Calculated properties

tetragonal ordered Mg$_{0.4}$Zn$_{0.6}$Te [I$\bar{4}$m2] / MACE-MPA-0 (machine-learned potential) / softest optical mode frequency at q = 0 (negative if unstable): 33.73 cm^-1
rhombohedral CaReF$_6$ [R$\bar{3}$], ε$_{biax}$ = -1% in the (11$\bar{2}$0) plane / HSEsol / calculated bandgap: 3.89 eV
A15 Ta$_3$Sn, ε$_{biax}$ = -3.6% in the (001) plane / r2SCAN+SOC / average volume per atom: 17.7 Å^3/atom [measured: unstrained Ta3Sn (Pm-3n): volume = 18.36 Å³/atom (diffraction)]
tetragonal AgNi$_2$AlO$_4$ [I$\bar{4}$2m], in the unit cell of AgZn$_2$AlO$_4$ / PBEsol / N(E) within ~0.2 eV of E$_F$: 0.369 states/eV per atom / spin polarisation near the Fermi level: -98.31 % / largest local magnetic moment (spin contribution): 1.500 μB
Pb3Hf2O7 [I4/mmm] / r²SCAN / formation energy: -2.42 eV per atom
Ga3AlN4 [R3m], +1.6% uniaxial strain along [11-20], other dimensions held / PBEsol (remark: without LO-TO splitting) / top zone-centre optical mode: 752 cm^-1
monoclinic ordered Ga$_{0.4}$Al$_{0.6}$P [C2] / BEEF-vdW / average volume per atom: 20.9 Å^3/atom
Ga₃AlBi₃As [No. 6] / r²SCAN (remark: without LO-TO splitting) / top zone-centre optical mode: 315 cm^-1
β′-TiNi$_2$Al / r²SCAN / N(E) within ~0.2 eV of E$_F$: 0.818 states/eV per atom / average Fermi velocity: 3.046 10⁵ m/s
tetragonal CaLa$_2$In [P4/mmm] / HSE06 / N(E) within ~0.2 eV of E$_F$: 1.056 states/eV per atom / average Fermi velocity: 2.789 10⁵ m/s
orthorhombic Ta$_5$Co [Cmmm] / HSEsol / softest optical mode frequency at q = 0 (negative if unstable): 105.4 cm^-1
cubic TiCu$_3$ [Pm$\bar{3}$m] / TPSS / average volume per atom: 13.1 Å^3/atom
trigonal CaMg$_2$N$_2$ [P$\bar{3}$m1], -2.25% [0001] uniaxial strain, lateral dimensions fixed / r²SCAN / average nearest-neighbor distance: 2.205 Å / smallest first-neighbour distance of nitrogen: 2.112 Å / maximum first-shell N–neighbour separation r$_{max}$: 2.209 Å
monoclinic Sc$_2$CuAl$_3$ [Cm] / PBEsol / N(E) within ~0.2 eV of E$_F$: 0.653 states/eV per atom / G$_H$: 62.80 GPa / E$_{VRH}$: 153.0 GPa / ħω_p (directional average): 3.895 eV / product of resistivity and electron mean free path, averaged over directions: 13.39 10⁻¹⁶ Ω m² / Poisson's ratio from the Hill-averaged bulk and shear moduli: 0.218
rhombohedral Ga$_5$N$_3$As$_2$ [R3m], +2% (10$\bar{1}$0) biaxial strain, out-of-plane dimension fixed / HSE06 / elastic strain energy: 10.69 meV per atom / average in-plane stress (σ$_{xx}$ + σ$_{yy}$)/2 (tensile > 0): 5.445 GPa
orthorhombic WO$_3$ [Pbcm], -0.75% strain applied along the [100] axis / HSE06 / maximum first-shell O–neighbour separation r$_{max}$: 1.886 Å
monoclinic SrY$_3$Si$_4$ [Cm] / LDA / N(E) within ~0.4 eV of E$_F$: 0.570 states/eV per atom / E$_{mix}$ (ref. YSi and SrSi, both Cmcm): 67.82 meV per atom
cubic KYRuH$_6$ [F$\bar{4}$3m] / revTPSS / average volume per atom: 10.6 Å^3/atom
monoclinic Ga$_2$Al$_3$S$_8$ [C2/m] / MACE-MPA-0 (machine-learned potential) / average volume per atom: 19.3 Å^3/atom
Mg3CdO4 [C2/m] / mBJ / electron band mass: 0.40 m₀
C49 ZrSi$_2$ / MS-PBEl / average volume per atom: 16.7 Å^3/atom [measured: volume = 16.79 Å³/atom (diffraction)]
monoclinic Ba$_2$Rh$_2$Si$_3$Ge$_3$ [C2], -2.25% strain applied along the [001] axis / PET-OMAD-S (machine-learned potential) (remark: without LO-TO splitting) / top zone-centre optical mode: 351 cm^-1
orthorhombic Mg$_3$Y$_6$AlIn$_2$ [Immm] / AM05 / N(E) within ~0.4 eV of E$_F$: 0.673 states/eV per atom
rhombohedral Au$_3$Cu$_2$Sn [R32] / HSE06 / N(E) within ~0.2 eV of E$_F$: 0.321 states/eV per atom